[r²SCAN] TaAu [P4/mmm]: lattice parameter a = 2.889 angstrom, lattice constant c = 4.148 angstrom, ρ = 18.13 g/cc, average nearest-neighbor distance ⟨dNN⟩ = 2.889 angstrom, Au–neighbour distance averaged over the 12 closest atoms = 2.903 angstrom
[PET-OMAD-S (machine-learned potential)] ordered Na0.5Li0.5NbS2 [P-3m1]: GH = 49.88 GPa, Young's modulus (Voigt–Reuss–Hill average) = 123.5 GPa, elastic constant C11 = 166.2 GPa, elastic constant C12 = 59.48 GPa, elastic constant C13 = 34.63 GPa, elastic constant C33 = 129.0 GPa
[MS1] Ga7AsSb6 [R3m]: density of electronic states g(E) within roughly 0.4 eV on either side of the Fermi level = 0.046 states/eV per atom
[LDA] LaAuAl [P-62m], on the lattice of LaNiAl (remark: doubtful): density of electronic states g(E) within roughly 0.2 eV on either side of the Fermi level = 0.376 states/eV per atom
[GGA-PBEsol] V3TiC4 [Cmmm]: wavenumber of the lowest-lying optical phonon at the Brillouin zone centre (negative if imaginary) = 148.5 cm⁻¹, EPC constant λ = 0.739, mean free path of electrons at room temperature = 2.955 nm
[PET-MAD-S 1.6 (machine-learned potential)] PtZnGe4N4 [P42/mcm]: atomic volume = 30.9 Å³/atom
[r²SCAN] AlB2N3 [P3m1], +1% uniaxial deformation along [11-20]: computed direct gap Eg,dir = 4.886 eV
[LDA] chalcopyrite AgAlS2 [I-42d], +2.4% biaxial strain in the (001) plane: computed electronic band gap = 1.69 eV; vs measured: unstrained AgAlS2 (I-42d): band gap = 3.13 eV (single crystal, room-temperature gap)